DFT results

In experiments on undoped InGaO3 (β-Ga2O3 type, C2/m), the band gap is 3.3 eV (approximate). According to r2SCAN meta-GGA, neutral interstitial H (H_i) in InGaO3 [R3c, #161] (calculated in a cell of 40 atoms) has a calculated largest E_g near the Fermi energy of 2.310 eV and a calculated highest occupied to lowest unoccupied eigenvalue gap of 0.000 eV.
At the revTPSS level, a (010)-oriented surface of ordered Sc0.5Ga0.5N [Pmmn, #59] (4.5 Å thin film) shows an electron affinity (EA) of 2.14 eV.
At the r2SCAN meta-GGA level, a (100)-oriented surface of ordered Mg0.2Zn0.8O [I-4, #82] (3.6 Å thin film) (remark: doubtful: it includes the strain energy of another functional's geometry) shows a specific surface energy of 1.95 J m-2.
According to GGA-PBEsol, a neutral Si vacancy (next to 3 Mo, 5 Si and 2 W) in MoWSi4 [Cmmm] (36-atom cell) has an average nearest-neighbor outward relaxation at the defect site of -0.029 Å and a maximum host-atom displacement of 0.162 Å.
According to GLLB-SC, ordered In0.5Ga0.5Se0.5Te0.5 [Cm, #8] has a CBM effective mass of 0.14 m_0.
At the B3LYP level, Na4SnO4 [P-1] shows a calculated largest E_g near the Fermi energy of 4.048 eV and a calculated highest occupied to lowest unoccupied eigenvalue gap of 4.048 eV.
At the GGA-PBE level, Ga substituting for As (next to 3 Cr and 6 Ni) in CrNiAs [P-62m] (1 in 9) shows a density of states N(E) averaged over approximately E_F ± 0.4 eV of 0.639 states/eV per atom, an electron spin polarization in an energy window around E_F of 23.84 %, a net μ_spin per cell of 27.4 μB and a maximum site-projected spin moment of 2.883 μB.
According to GGA-PBEsol, a neutral Mn vacancy in BaMnO3 [Pm-3m] (40-atom cell, from the pure elements) has a formation enthalpy of 6.43 eV.
According to rev-vdW-DF2, a two-dimensional crystal of GeBi2Te4 [R-3m, #166] (2-layer) has an ionization potential of 5.03 eV.
According to PET-OMat-S+D3(BJ) (machine-learned potential), a neutral native Cl interstitial (Cl_i) in beta-ZrNCl (24-atom cell, chemical potentials of the pure elements) has a formation enthalpy of 2.43 eV.
In the lab, SnSe (Pnma) shows a band gap of 0.91 eV (300 K, optical absorption edge). According to r2SCAN+rVV10, α-SnSe has a calculated band gap of 0.81 eV.
According to BLYP+D3, an As atom occupying a Se lattice site (AsSe) (next to 3 Sb) in a sheet of BiSbSe3 (site fraction 1/21) (remark: doubtful) has a work function φ of 5.18 eV.
According to GGA-PBE, a (11-20)-oriented surface of Nb2CN [P3m1, #156] (8.3 Å thin film) has a density of states N(E) averaged over approximately E_F ± 0.2 eV of 0.527 states/eV per atom.
According to DFT-LDA, a (11-20)-oriented surface of CaGa2Sb2 [R-3m, #166] (4.4 Å thin film) has an electron affinity (EA) of 3.64 eV.
At the GGA-PBE level, a (11-20)-oriented surface of 2H-Si0.5Ge0.5 (7.9 Å slab, dangling bonds saturated with H) shows an ionization potential of 4.81 eV.
At the GGA-PBEsol level, ordered Sr0.75Ca0.25 [P6_3/mmc, #194] shows a cell volume per atom of 49.2 Å³/atom.
According to PET-OMat-S (machine-learned potential), a (010)-oriented surface of W5Mo [Cmmm, #65] (9.0 Å thin film) has a specific surface energy of 3.11 J m-2.
At the GGA-PBEsol level, ordered Si0.25Ge0.75O2 [C2, #5] shows a cell volume per atom of 14.7 Å³/atom.
According to PBE+D3(BJ), a two-dimensional crystal of MoSeTe [P6_3mc, #186] (layer number N = 1) has a hole effective mass m_h* harmonically averaged over directions of 0.870 m_0.
Experiment gives KHgAs (P63/mmc) a = 4.506, c = 9.976 Å (diffraction). According to r2SCAN meta-GGA, KHgAs [P6_3/mmc, #194] has a cell parameter a of 4.566 Å and a c lattice constant of 9.948 Å.
According to GGA-PBE, a (100)-oriented surface of Pb2Si3C5 [C2, #5] (11.2 Å thin film) has an electron affinity (EA) of 3.09 eV.
At the r2SCAN+rVV10 level, Co2NiSi6 [I4/mmm, #139] (remark: doubtful: it includes the strain energy of another functional's geometry) shows an E_form of -0.44 eV atom⁻¹.
According to GGA-PBEsol, a neutral vacant Al site (VAl) in B2 RuAl [Pm-3m, #221] (calculated in a cell of 32 atoms) has a density of states N(E) averaged over approximately E_F ± 0.4 eV of 0.828 states/eV per atom.
According to r2SCAN meta-GGA, an In atom occupying a Sn lattice site (InSn) in ordered Sn0.5Si1.5GeC [P3m1, #156] (site fraction 1/4) has a cell parameter a of 3.587 Å, a c lattice constant of 12.12 Å, an average distance from the impurity site to the 3 nearest atoms of 2.232 Å and a volume change per atom of -0.419 %.